Task: estimate the HSE result for a (0001) film of Mg4PdAu2 (about 15 Å thick (on the ordered crystal's own axes), with Al for the outermost Mg).
Answer: computed Eg 0.00 eV

Task: estimate the r²SCAN result for a neutral Ag interstitial in AgInS2 [R3m] (28-atom cell).
Answer: largest host-atom relaxation distance 1.846 Å

Task: estimate the rVV10 result for Bi_Te (site 3 of 8) in hafnium zirconium platinum telluride HfZr2PtTe8 [P3m1, no. 156] (site fraction 1/32) (remark: doubtful).
Answer: density of states within about 0.4 eV of the Fermi energy 0.325 states/eV per atom

Q: What does HSE12s give for Pb4CdS5 [Immm]?
A: The computed lowest direct band-gap energy E_dir is 1.178 eV.

Q: What does HSE give for the (10-10) surface of MnHfSb2 [P-3m1] (10.3 Å film)?
A: The WF is 4.81 eV.

Task: estimate the r²SCAN result for Li_Ge in A15 Nb3Ge (site fraction 1/8).
Answer: a-axis length 5.150 Å, average bond length at the dopant site (12 nearest neighbors) 2.920 Å and volume change per atom 0.173 %

Q: What does HSE give for the (110) surface of Pt-Cu compound Pt3Cu2 [P4/m, no. 83] (8.6 Å thick film) (remark: doubtful: it includes the strain energy of another functional's geometry)?
A: The surface energy per unit area is 1.96 J/m2.

Q: What does PET-OMAD-S (machine-learned potential) give for the copper silicide Cu4Si [I4/m, no. 87]?
A: The bulk modulus K is 148 GPa.

Q: What does r2SCAN+rVV10 give for the (100) surface of magnesium nickel phosphide MgNiP [P4/nmm, no. 129] (7.5 Å thick film)?
A: The WF is 4.29 eV.

Task: estimate the BLYP result for the (010) surface of Fe-Pt-Pd-Ni compound Fe5PtPdNi3 [Amm2, no. 38] (7.2 Å thick film).
Answer: WF 4.15 eV

Q: What does rVV10 give for the (101) surface of Ti-Rh-Pd compound Ti5RhPd4 [P4/mmm, no. 123] (8.4 Å thick film) (remark: doubtful: it includes the strain energy of another functional's geometry)?
A: The surface energy per unit area is 2.24 J/m2.

Task: estimate the GGA-PBEsol result for the (110) surface of V-Cr-Co compound V2CrCo [P4/mmm, no. 123] (4.1 Å thick film).
Answer: density of states within about 0.2 eV of the Fermi energy 1.210 states/eV per atom and maximum atom-resolved spin moment 0.000 μB

Q: What does GGA-PBEsol give for N_O (site 1 of 4) in lanthanum scandium oxide La3ScO6 [Cmc2_1, no. 36] (site fraction 1/24)?
A: The net spin magnetic moment per cell is 1 μB and the maximum atom-resolved spin moment is 0.621 μB.

Task: estimate the r2SCAN+SOC result for Ce_Zr in rock-salt ZrC [Fm-3m, no. 225] (site fraction 1/16).
Answer: density of states within about 0.4 eV of the Fermi energy 0.162 states/eV per atom

Task: estimate the GGA-PBEsol result for fluorite CaF2.
Answer: V/N 13.3 Å^3/atom
Experiment gives it a volume of 13.50 Å³/atom (100 K, diffraction).

Task: estimate the PET-OMAD-S (machine-learned potential) result for the (100) surface of LaIr2Ga2 [P4/nmm] (8.5 Å film).
Answer: surface energy per unit area 1.29 J/m2

Task: estimate the PET-MAD-S 1.6 (machine-learned potential) result for the Y-Cu-In compound Y4CuIn [P2_1/m, no. 11].
Answer: V/N 27.0 Å^3/atom

Q: What does r²SCAN give for Cu2K2SiC3 [I4mm, no. 107]?
A: The hole effective mass (harmonic mean over directions) is 0.990 m_0 and the mixing energy relative to KCuC2 and KCuSi2 in the P4/mmm structure is 146.0 meV per atom.

Q: What does HSE give for Al2In3AsSb4 [I-4m2, no. 119]?
A: The computed largest eigenvalue gap in the neighborhood of the Fermi level is 0.663 eV and the computed energy of the lowest unoccupied state relative to the highest occupied state is 0.663 eV.

Q: What does HSE give for P_O (site 2 of 3) in huntite Mg3CaC4O12 (site fraction 1/24)?
A: The computed largest eigenvalue gap in the neighborhood of the Fermi level is 2.674 eV, the computed energy of the lowest unoccupied state relative to the highest occupied state is 2.674 eV, the net spin magnetic moment per cell is 1 μB and the maximum atom-resolved spin moment is 0.237 μB.

Task: estimate the mBEEF result for the (110) surface of VNi2Al [Fm-3m] (6.1 Å film).
Answer: density of states within about 0.2 eV of the Fermi energy 1.046 states/eV per atom

Task: estimate the HSE result for Au_W in beta-WP2 (25% Au substitution).
Answer: density of states within about 0.4 eV of the Fermi energy 0.232 states/eV per atom

Q: What does SevenNet-l3i5 (machine-learned potential) give for Br substituting for Te (site 2 of 2) in Cd5ZnS4Te2 [P3m1] (1 in 8)?
A: The substitution energy E_sub is -0.89 eV.

Q: What does r²SCAN give for EuOF [R-3m]?
A: The V/N is 14.0 Å^3/atom.